Calculated properties

formula & space group & case & functional & remark & result & lab value \\
\hline
orthorhombic Mg2ZnO3 (110) & Cmc21 & slab thickness = 9.8 Å & DFT (LDA) & - & electron affinity 3.52 eV & - \\
tetragonal BaCaTa2O6 & P4/mmm & neutral vacant O site (Va(O)) (6-fold site), pure-element reservoirs, 30-atom supercell & r2SCAN+rVV10 & doubtful: a label or description may not fit the structure that was computed & defect formation energy 6.86 eV & - \\
hexagonal Li2Ba2PSb & P-6m2 & neutral vacant Sb site (Va(Sb)), 24-atom simulation cell & DFT (r2SCAN) & - & mean outward shift of the defect site's first shell of neighbours -0.079 Å; largest shift of a host atom 0.079 Å & - \\
trigonal Ba3SrTa2O9 & P-3m1 & Al substitutional on Ta (Al(Ta)), substitution level 1/4 & r2SCAN+rVV10 & - & net spin moment of the cell 2 μB; largest spin moment on one atom 0.592 μB & - \\
rhombohedral CoNi4 & R-3m & neutral vacant Co site (Va(Co)), 35-atom simulation cell & DFT-PBEsol & - & mean outward shift of the defect site's first shell of neighbours -0.024 Å; largest shift of a host atom 0.031 Å & - \\
hexagonal TiPo & P63/mmc & - & DFT-PBEsol & - & lattice constant a 3.723 Å; lattice constant c 7.513 Å & a = 3.992, c = 6.569 Å (diffraction) \\
cubic PdAu7 & Fm-3m & Cd substitutional on Pd (Cd(Pd)), substitution level 1/4 & MACE-MPA-0 (machine-learned potential) & - & substitution energy -0.19 eV & - \\
luzonite Cu3AsS4 & - & Ag substitutional on As (Ag(As)), substitution level 1/4 & DFT (r2SCAN) & - & density of states within about 0.4 eV of the Fermi level 0.422 states/eV per atom & - \\
triclinic Sr3PtSn3 & P-1 & La substitutional on Sr (La(Sr)) (15-fold site), substitution level 1/12 & DFT (r2SCAN) & - & lattice constant a 4.836 Å; lattice constant b 6.361 Å; lattice constant c 15.06 Å; mean distance from the doped site to its 15 nearest neighbours 3.621 Å; change in volume per atom -0.523 % & - \\
double perovskite strontium aluminum tantalate & Fm-3m & Zn substitutional on Al (Zn(Al)), substitution level 1/4 & DFT (r2SCAN) & - & substitution energy 6.58 eV & - \\
triclinic PbSnSe2 & P-1 & As substitutional on Se (As(Se)) (next to 2 Pb and 4 Sn), substitution level 1/12 & hybrid DFT (HSE06) & doubtful: it includes the strain energy of another functional's geometry & substitution energy 0.94 eV & - \\
monoclinic Ge6Si5C & Pm & Al substitutional on Si (Al(Si)) (site 2 of 5), substitution level 1/10 & DFT-PBEsol & - & substitution energy 0.77 eV & - \\
NaDySe2 & R-3m & (11-20) surface, 4.1 Å film & DFT-PBEsol & - & electron affinity 4.85 eV & - \\
tetragonal perovskite barium metatitanate & - & Sr substitutional on Ba (Sr(Ba)), substitution level 1/8 & r2SCAN+rVV10 & - & substitution energy -0.12 eV & - \\
orthorhombic Ag2Cu3Al8 & Cmmm & Zn substitutional on Ag (Zn(Ag)), substitution level 1/4 & MACE-MPA-0 (machine-learned potential) & - & substitution energy 0.12 eV & - \\
hexagonal TiCu2 (10-10) & P6/mmm & slab thickness = 7.3 Å & DFT (r2SCAN) & - & density of states within about 0.2 eV of the Fermi level 0.957 states/eV per atom & - \\